| Formula | Symmetry | Case | Theory | Remark | Result | expt. |
|---|---|---|---|---|---|---|
| GeSi8C | R3m, no. 160 | under an applied pressure of 8 GPa | HSE06 hybrid DFT | - | density of states within about 0.2 eV of the Fermi level 0.020 states/eV per atom | - |
| hexagonal close-packed Ba | - | relaxed from Cmcm | HSE06 hybrid DFT | - | density of states within about 0.2 eV of the Fermi level 1.135 states/eV per atom | - |
| Hf2ZrGa3 | Cmmm, no. 65 | (001) biaxial strain, ε = +2.25% | optB88-vdW | - | density of states within about 0.2 eV of the Fermi level 0.737 states/eV per atom; energy relative to the unstrained cell 10.48 meV/atom; mean in-plane stress, positive in tension 3.801 GPa | - |
| Sc5In | P-62m, no. 189 | - | DFT (PBEsol) | - | density of states within about 0.2 eV of the Fermi level 1.819 states/eV per atom; shear modulus (Hill average) 31.36 GPa; Young's modulus (Hill average) 80.51 GPa; elastic constant C11 95.23 GPa; elastic constant C12 44.43 GPa; elastic constant C13 41.49 GPa | - |
| InSnSb | P63mc, no. 186 | - | OFR2 | doubtful | density of states within about 0.2 eV of the Fermi level 0.410 states/eV per atom | - |
| TaP | Pnma, no. 62 | - | LDA (VWN) | - | density of states within about 0.2 eV of the Fermi level 0.324 states/eV per atom | - |
| SrPtZn | P4/nmm, no. 129 | - | optB88-vdW | - | density of states within about 0.2 eV of the Fermi level 0.320 states/eV per atom | - |
| MgPt2In | I4/mmm, no. 139 | (001) biaxial strain, ε = +3% | HSE06 hybrid DFT | - | density of states within about 0.2 eV of the Fermi level 0.381 states/eV per atom; mean Fermi velocity 7.801 10⁵ m/s; energy relative to the unstrained cell 15.08 meV/atom; mean in-plane stress, positive in tension 4.232 GPa | - |
| CaLu2AlO | P4/mmm, no. 123 | - | LAK | - | density of states within about 0.2 eV of the Fermi level 0.466 states/eV per atom | - |
| RhSn2 | I4/mcm | - | WC | - | density of states within about 0.2 eV of the Fermi level 0.413 states/eV per atom | - |
| TiAuCuZn | F-43m, no. 216 | - | r2SCAN meta-GGA | - | density of states within about 0.2 eV of the Fermi level 0.439 states/eV per atom; mean Fermi velocity 4.155 10⁵ m/s; Drude plasma energy (mean over directions) 3.724 eV; resistivity times mean free path, ρλ (mean over directions) 15.93 10⁻¹⁶ Ω m² | - |
| Ti2ZrNi | P4/mmm, no. 123 | - | HSE06 hybrid DFT | - | density of states within about 0.2 eV of the Fermi level 0.681 states/eV per atom; mean Fermi velocity 3.388 10⁵ m/s; shear modulus (Hill average) 58.14 GPa; Young's modulus (Hill average) 151.6 GPa; elastic constant C11 227.3 GPa; elastic constant C12 79.07 GPa | - |
| Sr2ScRuO6 | Fm-3m, no. 225 | fixed Ba2ScRuO6 cell | DFT (PBEsol) | - | density of states within about 0.2 eV of the Fermi level 0.275 states/eV per atom; spin polarisation near the Fermi level 29.14 %; largest spin moment on one atom 1.484 μB | unstrained Sr2ScRuO6 (P21/c): ordered moment = 1.97 μB (for Ru, 3 K, neutron powder diffraction) |
| SrNiCuGa | R3m, no. 160 | - | AM05 | - | density of states within about 0.2 eV of the Fermi level 0.532 states/eV per atom; mean Fermi velocity 5.536 10⁵ m/s | - |
| Si2CGe | Pmm2, no. 25 | uniaxially strained by -0.75% along [010] | r2SCAN meta-GGA | - | density of states within about 0.2 eV of the Fermi level 0.060 states/eV per atom; energy relative to the unstrained cell 0.537 meV/atom; uniaxial stress, positive in tension -1.569 GPa | - |
| Ti2RuMoN4 | P-6m2, no. 187 | - | DFT (PBEsol) | - | density of states within about 0.2 eV of the Fermi level 0.510 states/eV per atom | - |
| V3W5 | Im-3m, no. 229 | - | r2SCAN+rVV10 | - | density of states within about 0.2 eV of the Fermi level 0.546 states/eV per atom | - |
| Ta2Se | P4/nmm, no. 129 | - | r2SCAN+D3(BJ) | - | density of states within about 0.2 eV of the Fermi level 0.603 states/eV per atom | - |
| LiMoOsAl | F-43m, no. 216 | - | mBEEF | - | density of states within about 0.2 eV of the Fermi level 0.104 states/eV per atom | - |
| Ti2PtSi2 | Immm | - | AM05 | - | density of states within about 0.2 eV of the Fermi level 0.685 states/eV per atom | - |
| AuSnSb | P3m1, no. 156 | - | r2SCAN meta-GGA | - | density of states within about 0.2 eV of the Fermi level 0.428 states/eV per atom; mean Fermi velocity 11.49 10⁵ m/s | - |
| fct CoPt | - | uniaxially strained by -1% along [001] | TM | - | density of states within about 0.2 eV of the Fermi level 0.880 states/eV per atom; mean Fermi velocity 4.298 10⁵ m/s; spin polarisation near the Fermi level -55.97 %; largest spin moment on one atom 1.940 μB; energy relative to the unstrained cell 1.019 meV/atom; uniaxial stress, positive in tension -2.466 GPa | CoPt (P4/mmm): ordered moment = 1.7 μB (for Co, on a powder) |
| ScRh2PtB | P4/mmm, no. 123 | - | DFT (PBEsol) | - | density of states within about 0.2 eV of the Fermi level 0.060 states/eV per atom; shear modulus (Hill average) 94.25 GPa; Young's modulus (Hill average) 247.2 GPa; elastic constant C11 386.8 GPa; elastic constant C12 136.5 GPa; elastic constant C13 120.0 GPa | - |
| GeSi7C2 | R3m | - | DFT (PBEsol) | - | density of states within about 0.2 eV of the Fermi level 0.110 states/eV per atom; shear modulus (Hill average) 57.42 GPa; Young's modulus (Hill average) 145.8 GPa; elastic constant C11 162.1 GPa; elastic constant C12 52.07 GPa; elastic constant C13 71.28 GPa | - |
| Cu2CdPbS2Te2 | Fmm2, no. 42 | under an applied pressure of 2 GPa | r2SCAN+rVV10 | - | density of states within about 0.2 eV of the Fermi level 0.237 states/eV per atom | - |
| Cd3IrAu2 | P4/mmm, no. 123 | - | DFT-LDA | - | density of states within about 0.2 eV of the Fermi level 0.418 states/eV per atom | - |
| TiTaMg2 | P4/mmm, no. 123 | - | PBEsol+SOC | - | density of states within about 0.2 eV of the Fermi level 1.054 states/eV per atom; largest spin moment on one atom 0.726 μB; largest orbital moment on one atom, in size 0.012 μB | - |
| BaZn2GaSi | I4mm | - | TM | doubtful: the cell isn't fully relaxed | density of states within about 0.2 eV of the Fermi level 0.320 states/eV per atom | - |
| Ti5Cu3 | Im-3m, no. 229 | - | HSE06 hybrid DFT | - | density of states within about 0.2 eV of the Fermi level 1.275 states/eV per atom | - |
| Hf2CrIn | P4/mmm, no. 123 | uniaxially strained by +1.6% along [100] | r2SCAN+rVV10 | - | density of states within about 0.2 eV of the Fermi level 0.599 states/eV per atom; mean Fermi velocity 3.419 10⁵ m/s; energy relative to the unstrained cell 2.236 meV/atom; uniaxial stress, positive in tension 2.272 GPa | - |
| IrNiIn4 | P4/mmm, no. 123 | fixed IrNiSn4 cell | DFT-LDA | - | density of states within about 0.2 eV of the Fermi level 0.478 states/eV per atom | - |
| Hf2ZrCN2 | I4/mmm, no. 139 | - | r2SCAN meta-GGA | - | density of states within about 0.2 eV of the Fermi level 0.228 states/eV per atom; Drude plasma energy (mean over directions) 6.360 eV; Drude plasma energy (in the basal plane) 7.166 eV; Drude plasma energy (along c) 4.317 eV; resistivity times mean free path, ρλ (mean over directions) 11.23 10⁻¹⁶ Ω m²; resistivity times mean free path, ρλ (in the basal plane) 9.038 10⁻¹⁶ Ω m² | - |